We ran PET-MAD-S 1.6 (machine-learned potential) on ordered Al2Se2.5S0.5 (space group #8) and found that its V/N is 24.8 Å³ per atom. When ordered Si4Sn2.5Ge0.5C (space group #38) is calculated with PET-OMAD-S (machine-learned potential), the V/N is 20.9 Å³ per atom. We ran DFT-PBEsol on Ca3Al2O6 (space group #139) and found that its V/N is 11.4 Å³ per atom. When Ca3Al2O6 (Pm-3m) is measured, the volume is 13.43 Å³/atom (diffraction). We ran DFT-r2SCAN on In3Al6B2C (space group #12) and found that its V/N is 17.6 Å³ per atom. We ran PBEsol+D3(BJ) on SbGaO2S (space group #99) and found that its V/N is 15.2 Å³ per atom. We ran DFT-r2SCAN on M-fergusonite SmNbO4 and found that its V/N is 12.9 Å³ per atom. We ran PET-MAD-S 1.6 (machine-learned potential) on Ta6PdRhPt4 (space group I4/mmm) and found that its V/N is 16.0 Å³ per atom. We ran DFT-r2SCAN on HfNbPd (space group #129) and found that its V/N is 18.1 Å³ per atom. We ran MS0 on BaMgIn3 (space group #119) and found that its V/N is 29.2 Å³ per atom. We ran SevenNet-l3i5 (machine-learned potential) on ordered Sn0.5Si0.5Pb2 (space group #8) (remark: doubtful: it relaxed to a cell whose proportions differ from the given one's by over 8%) and found that its V/N is 38.4 Å³ per atom. We ran DFT-HSE06 on ordered BaSi0.75Ge0.25N2 (space group #81) and found that its V/N is 14.6 Å³ per atom. We ran PET-OMAD-S+D3(BJ) (machine-learned potential) on MgCdZnTe3 (space group #44) and found that its V/N is 30.6 Å³ per atom. We ran DFT-PBEsol on Pd10Pb2BiSb (space group #139) and found that its V/N is 17.7 Å³ per atom. We ran r2SCAN+rVV10 on ordered Sn0.5Ge0.5In2Te4 (space group #12) and found that its V/N is 30.8 Å³ per atom. When Ta2PdS6 (space group #12) is calculated with r2SCAN+D3(BJ), the V/N is 19.4 Å³ per atom. In the lab, Ta2PdS6 (C2/m) shows a volume of 19.25 Å³/atom (diffraction). We ran r2SCAN+rVV10 on As4Sb4TeSe5 (space group P2/m) and found that its V/N is 26.0 Å³ per atom. When Fe3Pd4Ni2 (space group #12) is calculated with EAM (force field), the V/N is 13.1 Å³ per atom. We ran DFT-HSE06 on Al2BNAs2 (space group #8) and found that its V/N is 15.1 Å³ per atom. We ran PBEsol+D3 on ordered CdSe0.25S0.75 (space group #215) and found that its V/N is 25.1 Å³ per atom. When LaCo2Ga5 (space group #71) is calculated with DFT-r2SCAN, the V/N is 16.8 Å³ per atom. We ran HSE06+D3(BJ) on Al4Se3S3 (space group Cm) and found that its V/N is 20.2 Å³ per atom. When ScNb2B6 (space group P6/mmm) is calculated with DFT-r2SCAN, the V/N is 9.4 Å³ per atom. We ran DFT-PBEsol on NpOSe (space group #129) and found that its V/N is 16.6 Å³ per atom. Experimentally, NpOSe (P4/nmm) has a volume of 17.31 Å³/atom (100 K, diffraction). We ran DFT-r2SCAN on Ra2AuO3 (space group #71) and found that its V/N is 19.9 Å³ per atom.